Computed values

SevenNet-l3i5 (machine-learned potential) gives Au₂HfSr [P4/mmm, No. 123] (on the lattice of SrHfPd2) a wavenumber of the lowest-lying optical phonon at the Brillouin zone centre (negative if imaginary) of 59.62 cm^-1.
DFT-PBEsol gives antifluorite Li₂Te a mean atomic volume of 22.3 Å3/atom. In the lab, Li2Te (Fm-3m) shows a volume of 22.93 Å³/atom (diffraction).
hybrid DFT (HSE06) gives Al3Ga2NPAs3 [Cm] a formation energy of -0.49 eV per atom.
Stillinger-Weber (force field) gives ordered Cd₀.₅Hg₀.₅Se [Cm, No. 8] (-0.75% biaxial strain in the (001) plane) a mean atomic volume of 27.7 Å3/atom.
DFT (r2SCAN) predicts that Ga2SSe2 [Imm2] has a wavenumber of the lowest-lying optical phonon at the Brillouin zone centre (negative if imaginary) of 83.54 cm^-1, a directionally averaged lattice thermal conductivity κL at 300 K of 10.15 W/mK and a mean κ_lat of the monoisotopic crystal at T = 300 K of 10.46 W/mK.
DFT (r2SCAN) predicts that Zn2Mg2SeTe3 [R3m] has a wavenumber of the lowest-lying optical phonon at the Brillouin zone centre (negative if imaginary) of 32.25 cm^-1, an orientationally averaged electronic relative permittivity εr,∞ of 6.069, a static refractive index n(0) averaged over directions of 2.463 and a birefringence (ne − no) of -0.082.
SCAN gives rock-salt CTa a mean atomic volume of 11.0 Å3/atom. Experimentally, it has a volume of 11.04 Å³/atom (diffraction).
hybrid DFT (HSE06) predicts that KLiO [Cmce, No. 64] has a mean atomic volume of 14.7 Å3/atom.
DFT (r2SCAN) gives Al₃CuIr [I4mm, No. 107] a formation energy of -0.46 eV per atom.
HSE12s gives CaZrIr2Al [I-4m2] a mean atomic volume of 20.1 Å3/atom.
SOGGA11 gives ordered Sr₀.₅Ca₀.₅O [I4₁/amd, No. 141] a single-crystal elastic constant C13 of 44.12 GPa, a single-crystal elastic constant C33 of 145.3 GPa, a single-crystal elastic constant C44 of 56.66 GPa, a Poisson's ratio νH in the Hill approximation of 0.215, a longitudinal wave velocity of the polycrystalline aggregate of 5.991 km s⁻¹ and a speed of sound (shear waves, polycrystal) of 3.610 km s⁻¹.
DFT (r2SCAN) gives C₃Nb₃TiW₂ [R3, No. 146] a formation energy of -0.51 eV per atom.
PET-OMAD-S (machine-learned potential) gives LuO₆Sr₂W [C2/m, No. 12] a wavenumber of the lowest-lying optical phonon at the Brillouin zone centre (negative if imaginary) of 81.17 cm^-1.
hybrid DFT (HSE06) gives HfS₂ [Pnma, No. 62] (remark: without LO-TO splitting) a highest optical phonon frequency at Γ of 373 cm^-1. In experiments on HfS2 (1T, P-3m1), the highest zone-centre phonon is 337.4 cm⁻¹ (single crystal, 300 K, Raman scattering).
DFT-PBEsol predicts that MgN₂Ti [R3̄m, No. 166] has a computed E_gap of 0.29 eV.
DFT-PBEsol gives ordered Sn₀.₃₇₅Ge₀.₆₂₅ [P4̄3m, No. 215] a mean atomic volume of 27.1 Å3/atom.
hybrid DFT (HSE06) predicts that BaPdZn₂ [R3̄m, No. 166] has a mean atomic volume of 24.8 Å3/atom.
vdW-DF2 predicts that HfP₆Y₄Zr [Cmmm, No. 65] has a computed E_gap of 0.00 eV.
DFT (r2SCAN) predicts that SSe₂Sn₅Te₂ [R3m, No. 160] (on the lattice of Ge5SSe2Te2) (remark: without LO-TO splitting) has a highest optical phonon frequency at Γ of 217 cm^-1.
DFT (r2SCAN) predicts that ordered Hg₀.₂₅Cd₀.₇₅O [Pmmm, No. 47] has a wavenumber of the lowest-lying optical phonon at the Brillouin zone centre (negative if imaginary) of 73.10 cm^-1.
optB86b-vdW gives NbW₃ [Immm, No. 71] (at 4 GPa) a mean atomic volume of 16.1 Å3/atom.
hybrid DFT (HSE06) predicts that AlGaS₃ [R32, No. 155] has a computed E_gap of 2.32 eV.
PET-MAD-S 1.6 (machine-learned potential) gives BaF₆Sn₂ [Immm, No. 71] a wavenumber of the lowest-lying optical phonon at the Brillouin zone centre (negative if imaginary) of -96.53 cm^-1.
r²SCAN+D3(BJ) predicts that bulk Janus 3R-MoSSe (+0.75% biaxial strain in the (0001) plane) has a (0001) out-of-plane strain of -0.430 %.